Formula, Symmetry, Case, Theory, Remark, Result, experimental value
GeMnO4, Cmmm, lattice parameters set to MnSnO4 values, LDA+U, -, maximum spin magnetic moment on a single atom 3.155 Bohr magnetons, -
FeNd2O6Sc, P4/mmm, lattice parameters set to La2FeScO6 values, DFT (PBEsol), doubtful, maximum spin magnetic moment on a single atom 3.048 Bohr magnetons, -
β-Cu2P2O7, C2/m, -, revTPSS, not the ground state, maximum spin magnetic moment on a single atom 0.689 Bohr magnetons, -
F3FeLi, Cmc2_1, (001)-plane biaxial strain: -1.2%, DFT-LDA, -, maximum spin magnetic moment on a single atom 3.535 Bohr magnetons; total energy per atom referenced to zero strain 1.681 meV/atom; mean in-plane normal stress in the tension-positive convention -1.738 GPa, -
CaF8Li2V, I-4, -, PBE+U, -, maximum spin magnetic moment on a single atom 1.040 Bohr magnetons, -
Fe2In5Ti4, P2/m, -, DFT (PBE), -, maximum spin magnetic moment on a single atom 0.000 Bohr magnetons, -
antiperovskite MgCo3C, Pm-3m, -, DFT (PBEsol), -, maximum spin magnetic moment on a single atom 0.366 Bohr magnetons, -
iron orthoniobate (FeNbO4), Cmmm, -, DFT (PBEsol), -, maximum spin magnetic moment on a single atom 3.635 Bohr magnetons, -
cesium manganese trichloride (CsMnCl3), R-3m, +3% uniaxial deformation along [1-100], DFT (PBE), not the ground state, maximum spin magnetic moment on a single atom 4.826 Bohr magnetons, -
Cl6MnNi2, -, atomically thin sheet, DFT (PBEsol), -, maximum spin magnetic moment on a single atom 4.300 Bohr magnetons, -
rutile nickel difluoride, -, -, LAK, -, maximum spin magnetic moment on a single atom 1.758 Bohr magnetons, "ordered moment = 2 μB (tetragonal, for Ni, 23 K)"
KO8Sn3V, Cm, -, PBE+U, -, maximum spin magnetic moment on a single atom 1.890 Bohr magnetons, -
CaMn2Sb2, P-3m1, -1.6% biaxial strain in the (0001) plane, r2SCAN meta-GGA, -, maximum spin magnetic moment on a single atom 4.202 Bohr magnetons, "unstrained CaMn2Sb2 (P-3m1): ordered moment = 3.4 μB (for Mn, neutron diffraction)"
CdMnTe2, P3m1, at a pressure of 1.5 GPa, DFT (PBE), -, maximum spin magnetic moment on a single atom 4.882 Bohr magnetons, -
CoSe2Zn, Cm, -, DFT (PBE), -, maximum spin magnetic moment on a single atom 2.186 Bohr magnetons, -
nickel tantalate (NiTa2O6), P-1, (001)-plane biaxial strain: +2%, PBEsol0, -, maximum spin magnetic moment on a single atom 1.690 Bohr magnetons, "unstrained NiTa2O6 (tri-rutile, P42/mnm): ordered moment = 1.93 μB (for Ni, 2 K, neutron powder diffraction)"
CaCeCoO4, Aem2, -, DFT (PBEsol), -, maximum spin magnetic moment on a single atom 0.594 Bohr magnetons, -
RuCoSi2, P21, -, WC, -, maximum spin magnetic moment on a single atom 0.444 Bohr magnetons, -
Nb2VO6, P42/mnm, -, r2SCAN meta-GGA, -, maximum spin magnetic moment on a single atom 2.350 Bohr magnetons, -
cobalt dichloride (CoCl2), -, atomically thin sheet, HSE06 hybrid DFT, -, maximum spin magnetic moment on a single atom 2.681 Bohr magnetons, -
CoMo2, Fm-3m, -, DFT (PBE), not the ground state; doubtful, maximum spin magnetic moment on a single atom 0.272 Bohr magnetons, -
F9LiNi2Pb, C2/c, -, r2SCAN meta-GGA, -, maximum spin magnetic moment on a single atom 1.750 Bohr magnetons, -
dysprosium tantalate (DyTaO4), P2/c, (010)-plane biaxial strain: -1%, DFT (PBEsol), -, maximum spin magnetic moment on a single atom 4.844 Bohr magnetons; total energy per atom referenced to zero strain 2.954 meV/atom; mean in-plane normal stress in the tension-positive convention -3.461 GPa, -
B2La2Ni2Zn, C2/c, -, DFT (PBE), -, maximum spin magnetic moment on a single atom 0.000 Bohr magnetons, -